Computed values

DFT (LDA) gives VWO₅ (Amm2, #38) a calculated energy band gap of 0.00 eV.
DFT-PBE predicts that cubic Co₃O₄ (under biaxial strain of -3% in the (001) plane) has a maximum spin magnetic moment on a single atom of 2.259 μB and a mean in-plane stress σ∥ (positive = tensile) of -9.221 GPa. When unstrained Co3O4 (normal spinel, Fd-3m) is measured, the ordered moment is 3.02 μB (for Co).
DFT (r2SCAN) gives AlAs a formation energy per atom of -0.63 eV per atom. Measurements on it find a formation enthalpy of -27.8 kcal/mol (298 K).
PBE+D3 predicts that Cs₂BaSnBr₅Cl (Amm2, #38) has a formation energy per atom of -2.12 eV per atom.
HSE06@PBE predicts that Al₂GeSiO₇ (Cm, #8) (under biaxial strain of -1.5% in the (001) plane) has a calculated min. direct gap of 5.613 eV.
PW91 gives a two-dimensional structure of InTeI an IP of 6.21 eV.
DFT-PBEsol gives Ga3AlO6 (R3) a formation energy per atom of -2.25 eV per atom.
PET-OMat-S (machine-learned potential) gives Hf₄N₃ (I4/mmm, #139) a volume per atom of 13.3 Å³/atom.
DFT-PBE gives B2 PdCu a volume per atom of 13.8 Å³/atom. As measured, PdCu (Pm-3m) has a volume of 13.34 Å³/atom (diffraction).
DFT-PBEsol predicts that CaY2CrO6 (R-3) (at 8 GPa) has a dilatation ΔV/V of -5.900 %.
revPBE predicts that AuLiAl₄ (Cccm, #66) has a calculated energy band gap of 0.00 eV.
DFT-PBE predicts that Si₂CN₄ (Aea2, #41) (under biaxial strain of -1% in the (001) plane) has a ΔE vs. the undeformed cell of 3.619 meV/atom and a mean in-plane stress σ∥ (positive = tensile) of -3.995 GPa.